{"formula": "Co₂PtPdNi₄", "sg": "#25", "xc": "PBEsol", "magnetic moment [μB per atom]": 0.87}
{"formula": "ErRu₂GeC", "sg": "#63", "xc": "PET-OMat-S (machine-learned potential)", "lowest optical phonon at the zone centre (negative if imaginary) [cm⁻¹]": 84.10}
{"formula": "CoMnS3", "sg": "P21/m", "xc": "PET-OMat-S (machine-learned potential)", "formation energy [eV per atom]": -0.51}
{"formula": "Cs2Cu2HfSe4", "sg": "P2", "case": "C222 order with 50% unlike pairs", "xc": "SCAN+rVV10", "remark": "doubtful: it includes the strain energy of another functional's geometry", "energy relative to the C222 order with 100% unlike pairs [meV/atom]": 42.33}
{"formula": "CoPt₃GeSi₃", "sg": "#6", "case": "(010)-plane biaxial strain: -2.4%", "xc": "PBEsol", "density of states within about 0.2 eV of the Fermi level [states/eV per atom]": 0.257, "energy relative to the unstrained cell [meV/atom]": 13.12, "mean in-plane stress, positive in tension [GPa]": -6.156}
{"formula": "HfFe4Al", "sg": "F-43m", "case": "spins parallel", "xc": "PBEsol", "volume [Å³ per atom]": 12.6}
{"formula": "Be2Zn3S4Te", "sg": "R3m", "xc": "r2SCAN", "hole mass (harmonic mean over directions) [m_e]": 0.368, "median energy of the optical transitions [eV]": 6.688}
{"formula": "C₆H₃Cl₃", "sg": "#15", "case": "(001)-plane biaxial strain: -2.4%", "xc": "evGW@r2SCAN", "calculated smallest direct gap [eV]": 6.996}
{"formula": "Ti₂CoSb", "sg": "#11", "xc": "optPBE-vdW", "formation energy [eV per atom]": -0.39}
{"formula": "nickel monosilicide (NiSi)", "sg": "#59", "xc": "AM05", "density of states within about 0.4 eV of the Fermi level [states/eV per atom]": 0.281}
{"formula": "CaCr2S4", "sg": "P2/m", "case": "spins 120° spiral", "xc": "AM05", "largest spin moment on one atom [μB]": 2.838, "energy relative to the parallel start [meV per Cr atom]": -1.618}
{"formula": "Bi₄P₂Se₃", "sg": "#164", "xc": "TASK", "electron effective mass [electron masses]": 0.16}
{"formula": "Cu₂NiSnO₄", "sg": "#10", "case": "FM configuration", "xc": "PBEsol", "lattice constant a [Å]": 5.309, "lattice constant b [Å]": 3.156, "lattice constant c [Å]": 6.014, "density [g/cm³]": 6.372, "mean distance to the nearest neighbour [Å]": 1.881}
{"formula": "Pd₇Ge₃Si", "sg": "#187", "xc": "r2SCAN", "density of states within about 0.4 eV of the Fermi level [states/eV per atom]": 0.388}
{"formula": "Mn4N", "sg": "Pm-3m", "case": "+1.6% uniaxial strain along [111]", "xc": "HSE06", "calculated band gap [eV]": 0.00}
{"formula": "CNb₂", "sg": "#164", "case": "fixed CV₂ cell", "xc": "r2SCAN", "density of states within about 0.2 eV of the Fermi level [states/eV per atom]": 0.494, "mean Fermi velocity [10⁵ m/s]": 5.147}
{"formula": "CsHgScCl₆", "sg": "#149", "xc": "PBEsol", "volume [Å³ per atom]": 33.1}
{"formula": "Ni3In", "sg": "P63/mmc", "case": "at 4 GPa", "xc": "r2SCAN", "density of states within about 0.2 eV of the Fermi level [states/eV per atom]": 0.834, "spin polarisation near the Fermi level [%]": -61.82, "largest spin moment on one atom [μB]": 0.317}
{"formula": "C₇H₁₀O₅", "sg": "#4", "case": "at 6 gigapascals", "xc": "rVV10", "electron effective mass [electron masses]": 4.66}
{"formula": "CaTeSe₂", "sg": "#99", "xc": "r2SCAN", "remark": "doubtful: the k-mesh, or the interpolation on it, may be too coarse", "density of states within about 0.2 eV of the Fermi level [states/eV per atom]": 0.014}
{"formula": "WPd₈", "sg": "#139", "xc": "PBEsol", "bulk modulus [GPa]": 223}
{"formula": "Ti2MoCu", "sg": "Fm-3m", "xc": "r2SCAN", "formation energy [eV per atom]": -0.12}
{"formula": "Pd₇Sn₃", "sg": "#12", "case": "(001)-plane biaxial strain: +2%", "xc": "HSE03", "volume [Å³ per atom]": 16.8}
{"formula": "C7H4Cl2O", "sg": "P21", "case": "-1.5% biaxial strain in the (001) plane", "xc": "HSE06+D3", "electron effective mass [electron masses]": 3.37}
{"formula": "MnCo", "sg": "#65", "xc": "LDA+SOC", "remark": "not the ground state", "density of states within about 0.2 eV of the Fermi level [states/eV per atom]": 1.714, "largest spin moment on one atom [μB]": 0.011}
{"formula": "Hf₄Sb₂AsP", "sg": "#164", "xc": "OFR2", "volume [Å³ per atom]": 20.7}
{"formula": "CoFe₂Si", "sg": "#225", "xc": "r2SCAN", "magnetic moment [μB per atom]": 1.63, "expt.": "saturation moment per atom = 1.3 μB (polycrystal, 1.8 K, SQUID saturation magnetization)"}
{"formula": "HgZnSSe", "sg": "#186", "xc": "B3PW91", "calculated smallest direct gap [eV]": 1.449}
{"formula": "Ta2MoSe4Te2", "sg": "P3m1", "xc": "rVV10", "density of states within about 0.2 eV of the Fermi level [states/eV per atom]": 0.741}
{"formula": "MnPt₃", "sg": "#194", "xc": "r2SCAN", "density of states within about 0.2 eV of the Fermi level [states/eV per atom]": 0.775, "spin polarisation near the Fermi level [%]": 8.89, "shear modulus (Hill average) [GPa]": 73.54, "Young's modulus (Hill average) [GPa]": 198.5, "elastic constant C11 [GPa]": 343.3, "elastic constant C12 [GPa]": 167.1}
{"formula": "PtCoAl", "sg": "#194", "xc": "r2SCAN", "calculated band gap [eV]": 0.00}
{"formula": "K₂CaH₄", "sg": "#139", "xc": "LDA", "volume [Å³ per atom]": 18.0}